Simulation summary

| Compound | Space group | System | Theory | Result | measured |
|---|---|---|---|---|---|
| Ga2AlAg3O6 | C2/m | +2% [001] uniaxial strain | r²SCAN | length of lattice vector a 5.103 Å; length of lattice vector b 8.839 Å; c 6.541 Å; density ρ 6.938 g/cm^3; avg. NN distance rNN 1.985 Å; shortest O nearest-neighbour distance 1.922 Å | - |
| Sc3Au2Cu | P4/mmm | - | r²SCAN | length of lattice vector a 3.338 Å; c 10.00 Å; density ρ 8.823 g/cm^3; avg. NN distance rNN 2.877 Å | - |
| rock-salt vanadium monocarbide | Fm-3m | - | r²SCAN | length of lattice vector a 4.144 Å; density ρ 5.875 g/cm^3; avg. NN distance rNN 2.072 Å; average distance d_avg from V to the 6 nearest atoms 2.072 Å | a = 4.16 Å, density 5.77 g/cm³ (specific gravity) |
| Ti6O | P-31m | +2% [11-20] uniaxial strain | r²SCAN | length of lattice vector a 5.096 Å; c 4.712 Å; density ρ 4.685 g/cm^3; avg. NN distance rNN 2.090 Å; shortest Ti nearest-neighbour distance 2.081 Å; maximum first-shell Ti–neighbour separation r_max 2.111 Å | unstrained Ti6O (P-31m): a = 5.13, c = 4.74 Å (diffraction) |
| MnCr2Ta | F-43m | +1.2% (111) biaxial strain | r²SCAN | length of lattice vector a 5.909 Å; density ρ 10.95 g/cm^3; avg. NN distance rNN 2.510 Å; shortest Cr nearest-neighbour distance 2.500 Å; maximum first-shell Cr–neighbour separation r_max 2.578 Å; out-of-plane strain normal to (111) -1.228 % | - |
| infinite-layer CuCaO2 | - | - | r²SCAN | length of lattice vector a 3.833 Å; c 3.164 Å; density ρ 4.844 g/cm^3; avg. NN distance rNN 2.059 Å; shortest Ca nearest-neighbour distance 2.485 Å; maximum first-shell Ca–neighbour separation r_max 2.485 Å | a = 3.853, c = 3.177 Å (powder) |
| TaGaBaO5 | C2/c | - | r²SCAN | length of lattice vector a 7.081 Å; length of lattice vector b 9.457 Å; c 7.555 Å; density ρ 6.719 g/cm^3; avg. NN distance rNN 1.978 Å; angle between the a and c axes of the conventional cell 113.9 deg | - |
| WSTe | P-3m1 | +2.4% (0001) biaxial strain | r2SCAN+D3(BJ) | length of lattice vector a 3.425 Å; c 13.19 Å; density ρ 8.518 g/cm^3; avg. NN distance rNN 2.539 Å; shortest Te nearest-neighbour distance 2.717 Å; maximum first-shell Te–neighbour separation r_max 2.717 Å | - |
| ordered PbSe0.2Te0.8 | C2/m | +1% (010) biaxial strain | HSE | length of lattice vector a 15.26 Å; length of lattice vector b 4.529 Å; c 11.28 Å; density ρ 7.955 g/cm^3; avg. NN distance rNN 3.199 Å; shortest Se nearest-neighbour distance 3.134 Å | - |
| 8H-zinc(II) sulfide | P6_3mc | -0.8% (11-20) biaxial strain | r²SCAN | length of lattice vector a 3.793 Å; c 24.71 Å; density ρ 4.173 g/cm^3; avg. NN distance rNN 2.324 Å; shortest Zn nearest-neighbour distance 2.323 Å; maximum first-shell Zn–neighbour separation r_max 2.330 Å | unstrained ZnS (8-layer polytype, P63mc): a = 3.82, c = 24.96 Å (diffraction); unstrained ZnS (wurtzite, P63mc): density 4088 kg/m³, or 4.088 g/cm³ (298 K) |
| Ti2Pd | Fmmm | - | r²SCAN | length of lattice vector a 4.391 Å; length of lattice vector b 4.387 Å; c 9.922 Å; density ρ 7.026 g/cm^3; avg. NN distance rNN 2.732 Å; average distance d_avg from Ti to the 14 nearest atoms 2.932 Å | - |
| BiLaBa2O6 | R-3 | - | r²SCAN | length of lattice vector a 6.264 Å; c 15.06 Å; density ρ 6.995 g/cm^3; avg. NN distance rNN 2.260 Å | - |
| BaCdOPo | P63mc | - | r²SCAN | length of lattice vector a 4.506 Å; c 13.50 Å; density ρ 6.641 g/cm^3; avg. NN distance rNN 2.453 Å | - |
| AsNS2F6 | C2/m | under 1 GPa pressure | r2SCAN+D3(BJ) | length of lattice vector a 9.279 Å; length of lattice vector b 6.164 Å; c 5.140 Å; density ρ 3.017 g/cm^3; avg. NN distance rNN 1.664 Å; shortest As nearest-neighbour distance 1.735 Å | AsNS2F6 (C2/m): a = 9.554, b = 6.597, c = 5.302 Å (single crystal, 293 K, single-crystal X-ray diffraction, on the paper's own axes); AsNS2F6 (monoclinic, C2/m) at ambient pressure: density 2.66 g/cm³ (single crystal, 293 K, X-ray density, X-ray diffraction) |
| CsGeO6I | P312 | - | HSE | length of lattice vector a 5.034 Å; c 6.899 Å; density ρ 4.698 g/cm^3; avg. NN distance rNN 2.016 Å | - |
| Al3RhRu2 | P4/mmm | - | GGA-PBEsol | length of lattice vector a 2.970 Å; c 8.944 Å; density ρ 8.124 g/cm^3; avg. NN distance rNN 2.566 Å | - |
| SiC (silicon carbide) | P-6m2 | - | r2SCAN+rVV10 | length of lattice vector a 3.079 Å; c 6.828 Å; density ρ 2.376 g/cm^3; avg. NN distance rNN 1.778 Å; shortest Si nearest-neighbour distance 1.778 Å; maximum first-shell Si–neighbour separation r_max 1.778 Å | SiC (hexagonal, P63mc): density 3.2 g/cm³ (300 K) |
| HgLiBr3 | C2/m | +1% (001) biaxial strain | r2SCAN+D3(BJ) | length of lattice vector a 13.54 Å; length of lattice vector b 4.005 Å; c 10.81 Å; density ρ 5.074 g/cm^3; avg. NN distance rNN 2.600 Å; shortest Li nearest-neighbour distance 2.595 Å | - |
| NbZnF6 | P312 | under 10 GPa pressure | r²SCAN | length of lattice vector a 4.691 Å; c 4.709 Å; density ρ 5.038 g/cm^3; avg. NN distance rNN 1.964 Å; shortest Nb nearest-neighbour distance 1.963 Å; maximum first-shell Nb–neighbour separation r_max 1.963 Å | - |
| NiAs-type palladium monotelluride | - | -0.75% [0001] uniaxial strain | r²SCAN | length of lattice vector a 4.194 Å; c 5.693 Å; density ρ 8.962 g/cm^3; avg. NN distance rNN 2.809 Å; shortest Pd nearest-neighbour distance 2.809 Å; maximum first-shell Pd–neighbour separation r_max 2.846 Å | unstrained PdTe (NiAs type, P63/mmc): a = 4.152, c = 5.672 Å (298 K); unstrained PdTe (kotulskite, nickeline type, P63/mmc): density 9.18 g/cm³ |
| MAX-phase V2CGe | - | under 6 GPa pressure | r²SCAN | length of lattice vector a 2.971 Å; c 11.94 Å; density ρ 6.788 g/cm^3; avg. NN distance rNN 2.159 Å; shortest Ge nearest-neighbour distance 2.572 Å; maximum first-shell Ge–neighbour separation r_max 2.572 Å | V2CGe (Cr2AlC type, P63/mmc) at ambient pressure: a = 3.001, c = 12.25 Å; V2CGe (P63/mmc) at ambient pressure: density 6.49 g/cm³ (theoretical density from lattice parameters) |
| Mo6B3C | Amm2 | -0.5% (001) biaxial strain | r²SCAN | length of lattice vector a 3.117 Å; length of lattice vector b 8.386 Å; c 8.562 Å; density ρ 9.203 g/cm^3; avg. NN distance rNN 2.201 Å; maximum first-shell C–neighbour separation r_max 2.408 Å | - |
| InZn2Y3 | P4/mmm | - | r²SCAN | length of lattice vector a 3.571 Å; c 11.24 Å; density ρ 5.936 g/cm^3; avg. NN distance rNN 3.110 Å; average distance d_avg from Zn to the 14 nearest atoms 3.307 Å | - |
| CdBe3S3Se | Pmm2 | -3% uniaxial strain along [100] | HSE | length of lattice vector a 3.503 Å; length of lattice vector b 3.615 Å; c 10.79 Å; density ρ 3.824 g/cm^3; avg. NN distance rNN 2.178 Å; shortest Cd nearest-neighbour distance 2.496 Å | - |